PBEsol run on W4Ru (I4/mmm, #139) finished: mean density of states in a window of roughly ±0.2 eV centred on EF = 1.126 states/eV per atom, arithmetic mean of the Voigt and Reuss shear moduli = 95.99 GPa, Young's modulus E in the Hill approximation = 261.5 GPa, C11 = 389.5 GPa, C12 = 300.5 GPa, C13 = 262.4 GPa
PBEsol run on Cs3RbNa2As2 (P3m1, #156) finished: harmonic average of the effective mass of holes over crystal directions = 2.301 mₑ, arithmetic mean of the Voigt and Reuss shear moduli = 7.38 GPa, Young's modulus E in the Hill approximation = 18.40 GPa, C11 = 27.48 GPa, C12 = 10.40 GPa
PBEsol run on Sn2C (Fm-3m, #225) finished: mean density of states in a window of roughly ±0.2 eV centred on EF = 0.283 states/eV per atom, Fermi-surface average of vF = 7.560 10⁵ m/s
PET-MAD-S 1.6 (machine-learned potential) run on Tl3BiSe4 (I4/mmm, #139) finished: incompressibility = 40 GPa
rev-vdW-DF2 run on La2Ir2Au (Immm, #71) (remark: doubtful: it includes the strain energy of another functional's geometry) finished: formation energy from the elements = -0.71 eV atom⁻¹
PBEsol run on anhydrite (CaSO4), uniaxially strained by -0.8% along [100] finished: softest optical mode frequency at q = 0 (negative if unstable) = 60.79 cm-1, Tr(κL)/3 at 300 K = 5.074 W/m·K, Tr(κL)/3 at 300 K with zero isotopic mass variance = 5.114 W/m·K; vs expt.: CaSO4 (anhydrite, Cmcm): thermal conductivity 4.76 W/(m K) (polycrystal, 298 K, mineral aggregate, average over orientations)
HSE06 run on Ni9Ga2Ge (P-3m1, #164) (remark: doubtful) finished: Ni3Ge–Ni3Ga mixing energy (Pm-3m endmembers as reference) = -26.84 meV atom⁻¹
PBEsol run on AgS (C2/m, #12) finished: mean density of states in a window of roughly ±0.4 eV centred on EF = 0.377 states/eV per atom, maximum zone-centre phonon frequency ω_max of the modelled cell = 308.4 cm-1
HSE06 run on SrCaCdAsSb (Cmc21), -1% uniaxial strain along [100] finished: calculated direct band gap = 1.154 eV, E(ε) − E(0) = 0.728 meV atom⁻¹, stress along the uniaxial loading direction (positive for tension) = -0.785 GPa
SevenNet-0 (machine-learned potential) run on MgSbAs (I212121, #24) finished: formation energy from the elements = -0.22 eV atom⁻¹
BEEF-vdW run on MoVS2Se2 (P3m1, #156), under 2 GPa finished: net magnetic moment μ = 0.15 μB per atom
r2SCAN+D3(BJ) run on 1T-HfSe2 (remark: without LO-TO splitting) finished: maximum zone-center phonon frequency (no LO-TO splitting) = 223 cm-1
r2SCAN+D3(BJ)-ATM run on ZnCdAt4 (P2221, #17) (remark: doubtful: it includes the strain energy of another functional's geometry) finished: formation energy from the elements = -0.77 eV atom⁻¹
PBEsol run on BaIr2Cu (R3m, #160), (0001) in-plane biaxial strain of -3.6%, no out-of-plane cell relaxation (remark: without LO-TO splitting) finished: maximum zone-center phonon frequency (no LO-TO splitting) = 245 cm-1
r2SCAN run on CdSnSe2 (P4/mmm, #123) finished: formation energy from the elements = -0.52 eV atom⁻¹
HSE06 run on Ca3MgCu2 (P4/mmm, #123), (100) plane strained biaxially by -0.5% finished: mean density of states in a window of roughly ±0.2 eV centred on EF = 0.684 states/eV per atom
LDA run on Zn2Cd2SSe2Te (Amm2) (remark: doubtful: the gap is so narrow that the bands may be inverted) finished: harmonic average of the effective mass of holes over crystal directions = 0.123 mₑ
vdW-DF-cx run on Cd4Te3O (P-43m, #215) (remark: doubtful: it includes the strain energy of another functional's geometry) finished: CdTe–CdO mixing energy (F-43m endmembers as reference) = 103.1 meV atom⁻¹
PBE0+SOC run on Lu2HfO5 (C2/c, #15) finished: calculated direct band gap = 7.023 eV
MS2 run on Mo2O3 (R-3c, #167) (remark: doubtful: it includes the strain energy of another functional's geometry) finished: formation energy from the elements = -1.81 eV atom⁻¹
LDA run on half-Heusler YNiSb, (001) plane strained biaxially by -1.2% finished: V/N = 19.6 Å3/atom; vs expt.: unstrained YNiSb (F-43m): volume 20.96 Å³/atom (diffraction)
HSEsol run on CdSn4Te5 (I4/mmm, #139) finished: V/N = 30.2 Å3/atom
PBEsol run on ZrNiSi (P4/nmm, #129) finished: C33 = 308.7 GPa, C44 = 97.24 GPa, polarization-averaged intraband plasma energy = 3.118 eV, basal-plane Drude plasma energy ħω_p = 3.406 eV, c-axis unscreened plasma energy = 2.445 eV, directionally averaged resistivity–mean free path product = 16.82 10⁻¹⁶ Ω m²
PET-MAD-S 1.6 (machine-learned potential) run on zinc-blende InSb (F-43m) finished: Tr(κL)/3 at 300 K = 16.35 W/m·K, Tr(κL)/3 at 300 K with zero isotopic mass variance = 16.45 W/m·K; vs expt.: thermal conductivity 16 W/(m K) (sphalerite, 300 K)